According to optB88-vdW+SOC, Y2PdAu3Ga4 (P-4m2, tetragonal) has a theoretical energy band gap of 0.00 eV.
At the BLYP level, BaLaTi2O6 (P4/mmm, tetragonal) (at 20 GPa) shows a density of electronic states g(E) within roughly 0.2 eV on either side of the Fermi level of 0.242 states/eV per atom.
As measured, unstrained LiCrO2 (R-3m) has an ordered moment of 2.68 μB (for Cr, neutron diffraction). According to PBEsol, O3-LiCrO2 (+0.8% uniaxial strain along [0001]) (remark: not the ground state) has a maximum site-projected spin moment of 2.806 Bohr magnetons, an energy difference ΔE with respect to the unstrained lattice of 0.242 meV per atom and a uniaxial stress (+ tensile, − compressive) of 1.552 GPa.
According to LDA, Sb3Se3O (P6_3/m, hexagonal) (remark: doubtful) has a density of electronic states g(E) within roughly 0.4 eV on either side of the Fermi level of 0.305 states/eV per atom.